First-principles data

Compound, Symmetry, Case, Theory, Remark, Result, experiment
Cr2MoO9, "Cmmm, no. 65", cell parameters taken from W2MoO9, TPSS, -, net moment 0.03 μB per atom, -
Mg5ZnO6, C2/m, -, rigid-ion Morse (force field), -, volume 9.4 Å³ per atom, -
Sn2S3Se, "P3m1, no. 156", under 1 GPa, HSE06@PBE, -, calculated band gap 1.22 eV, -
GaAl3O6, "R3, no. 146", +0.8% biaxial strain parallel to (0001), PBE, -, "hole mass (harmonic mean over directions) 1.964 m_e; energy relative to the unstrained cell 1.693 meV/atom; mean in-plane stress, positive in tension 4.035 GPa", -
In2B, "Pnnm, no. 58", -, PBE, -, volume 19.7 Å³ per atom, -
RuNiCu, I4mm, -, MACE-MPA-0 (machine-learned potential), -, lowest optical phonon at the zone centre (negative if imaginary) 137.3 cm⁻¹, -
B2 CuPd, "Pm-3m, no. 221", -, PBE, -, volume 13.7 Å³ per atom, volume 13.34 Å³/atom (diffraction)
CuAlTi2O6, "R3, no. 146", -2.25% biaxial strain parallel to (0001), r2SCAN+D3(BJ)-ATM, -, volume 9.5 Å³ per atom, -
W3MoSe6Te2, "P3m1, no. 156", +1.5% biaxial strain parallel to (0001), PBE+D3(BJ), -, strain normal to the (0001) plane -0.607 %, -
MoWCr2N2, "P4mm, no. 99", -, r²SCAN, -, density of states within about 0.2 eV of the Fermi level 0.442 states/eV per atom, -
TiSi2GeO8, P-1, at 4 GPa, GW (G0W0 from PBEsol), -, calculated band gap 3.97 eV, -
Co4Hf4Si7, I4/mmm, -1% biaxial strain in the (001) plane, PBE, -, calculated band gap 0.00 eV, -
TiVO4, "Cmmm, no. 65", -, PBE, -, lattice constant a 6.516 Å; lattice constant b 6.576 Å; lattice constant c 2.903 Å; density 4.347 g/cm³; mean distance to the nearest neighbour 1.935 Å; shortest distance from O to its first shell of neighbours 1.926 Å, -
CsCl-type ruthenium monoaluminide, -, +1.6% strain applied along the [001] axis, PBEsol, without LO-TO splitting, top optical phonon 322 cm⁻¹, -
CaSn3O4, -, "ultrathin sheet, +1% in-plane biaxial strain", HSE06@PBE, doubtful, ionization potential 5.73 eV, -
VMnB, "Fmmm, no. 69", cell parameters taken from NbMnB, r²SCAN, -, net moment 0.67 μB per atom, -
aluminum chloride oxide (AlOCl), "Pmmn, no. 59", +2% strain applied along the [100] axis, PBE+D3, -, "energy relative to the unstrained cell 3.120 meV/atom; uniaxial stress, positive in tension 3.253 GPa", -
HfZr3Si2Ge2, "Pm, no. 6", -, PBE, -, lattice constant a 5.355 Å; lattice constant b 3.865 Å; lattice constant c 7.035 Å; density 7.453 g/cm³; mean distance to the nearest neighbour 2.656 Å; β of the conventional cell 90.09 °, -
Ga2Al3P2As3, "R3m, no. 160", -, PBEsol, without LO-TO splitting, top optical phonon 442 cm⁻¹, -
Ga4Se3S, -, ultrathin sheet, r²SCAN, doubtful, electron affinity 3.69 eV, -
α-Sn, Fd-3m, at 0.5 GPa, r²SCAN, -, density of states within about 0.2 eV of the Fermi level 0.028 states/eV per atom, -
Y2TaNbO8, "P2, no. 3", -, PBEsol, -, mean electron mass 2.60 electron masses, -
sphalerite (zinc monosulfide), -, -3.6% biaxial strain parallel to (001), r²SCAN, without LO-TO splitting, top optical phonon 295 cm⁻¹, unstrained ZnS (F-43m): highest zone-centre phonon 277 cm⁻¹ (Raman scattering at room temperature)
ScGe2SbTe5, "P3m1, no. 156", -, LDA, -, calculated band gap 0.26 eV, -
B1 cadmium monosulfide, -, -, PBE, -, Poisson's ratio (Hill average) 0.296; longitudinal speed of sound in a polycrystal 4.507 km/s; transverse speed of sound in a polycrystal 2.425 km/s; elastic Debye temperature 293.4 K, "CdS (P63mc): Poisson's ratio 0.38, longitudinal speed of sound 4.5 km/s (300 K), transverse speed of sound 1.8 km/s (300 K); CdS (wurtzite, P63mc): Debye temperature 219 K (0 K)"
EuNi9Si4, "I4/mcm, no. 140", -, PBE+U, -, net moment 0.50 μB per atom, -
W2IrPt, "Pmm2, no. 25", -, PBE, -, density of states within about 0.2 eV of the Fermi level 0.508 states/eV per atom; mean Fermi velocity 5.216 10⁵ m/s, -
Sn2Ge2SSe3, -, "ultrathin sheet, -0.5% in-plane biaxial strain", rev-vdW-DF2, doubtful, electron affinity 3.44 eV, -
In4TeSe2S, -, ultrathin sheet, PBE, doubtful, electron affinity 4.12 eV, -
MnSe, Cmc21, -, PBE+U, -, net moment 0.00 μB per atom, -
α-Si3N4, P31c, +1.6% biaxial strain in the (10-10) plane, GFN1-xTB (tight binding), -, mean electron mass 0.94 electron masses, "Si3N4 (amorphous): electron mass 0.5 m_e (film, approximate value)"
MgS, F-43m, -, MACE-MPA-0 (machine-learned potential), -, elastic Debye temperature 364.9 K, -